We ran HSE06 with spin–orbit coupling on Bi1 La1 S3 [P21/m] and found that its undoped thermopower at 600 K with ∇T along the direction of best electrical conduction is -785 uV/K, its 600 K undoped thermopower along the axis of second-highest σ is -35 uV/K and its intrinsic Seebeck coefficient along the least conductive principal axis at 600 K is 170 uV/K. We ran r²SCAN+U+rVV10 on vivianite-type Ni3(PO4)2·8H2O (at 300 K) and found that its median phonon scattering time for heat-carrying modes in the direction of best heat conduction is 5.7 ps. We ran r²SCAN on 193Ir Mössbauer spectroscopy of Hf5 Ir1 Mn4 [P4/mmm] and found that its Ir Mössbauer ΔE_Q is -2.75 mm/s, its EFG V_zz (Ir) is -17.8 ×10²¹ V/m² and its EFG asymmetry parameter η at the Ir site is 0.00. When Ag1 As1 Cu2 S4 [I-42m] is calculated with HSE06 with spin–orbit coupling, the c-axis Seebeck coefficient α_c (undoped, T = 600 K) is -130 uV/K. When BiCu3S3 (P212121) is measured, the smallest direct gap is 1.18 eV (film, 80 K, optical absorption onset). When wittichenite (BiCu3S3) (on the r2SCAN structure) is calculated with G₀W₀@HSE06, the calculated direct band gap is 2.02 eV. We ran r²SCAN+rVV10 on C1 Te2 Y4 [C2/m] and found that its nearest-neighbour bond length d(Y–C) is 2.44 Å and its nearest-neighbour bond length d(Y–Te) is 3.13 Å. When the 197Au Mössbauer spectrum of CuAuTeSe3 [P21/m] is calculated with r²SCAN, the Au Mössbauer ΔE_Q is 2.43 mm/s, the EFG V_zz (Au) is 22.9 ×10²¹ V/m² and the EFG asymmetry parameter η at the Au site is 0.11. When TlRu(PO4)2 [R-3] is calculated with r²SCAN shifted to the HSE06 gap, the direct-transition absorption onset at α = 10 × 10⁴ cm⁻¹ is 1.85 eV.